Simulation summary

## cubic ZrW2O8 in P2_13, point defect Sn_Zr
the study of a defect (r²SCAN, against HSE06's band edges, with one trapped carrier's self-interaction removed) results
formation energy of the defect with the Fermi level at mid-gap, under growth conditions that favour it: 0.45 eV

## CaFe2O4 in Pnma
r2SCAN results
maximum atomic magnetic moment μ_max: 3.84 μB
magnetization: 0.00 T
E(lowest non-FM order) − E(FM): -151 meV per magnetic atom
measured: ordered moment = 4 μB (for Fe, 4.2 K)

## Ba4GaTaO8 in Cmmm
r2SCAN results
V/N: 15.7 A^3/atom

## Hg3Cd8CrTe12 in P1
r²SCAN+rVV10 results
V/N: 34.2 A^3/atom

## PrPd2As2 in I4/mmm
r2SCAN results
V/N: 19.3 A^3/atom

## Li3Ca2 in R-3m
r2SCAN results
formation energy: 0.00 eV per atom

## Li3Ni2SbO6 in C2/m
r²SCAN+U results
maximum atomic magnetic moment μ_max: 1.69 μB
magnetization: 0.00 T
E(lowest non-FM order) − E(FM): -2 meV per magnetic atom
measured: ordered moment = 1.62 μB (for Ni, low-temperature neutron powder diffraction)

## Ti4TaN4 in I4/m, compare: mixture
BEEF-vdW results
E_f (BEEF-vdW): -1.435 eV per atom
BEEF-vdW ensemble spread in E_form: 0.202 eV per atom
ensemble spread of the energy of decomposition into competing phases: 6 meV per atom
proportion of ensemble members predicting it to be more stable than the competing-phase mixture: 0.00 %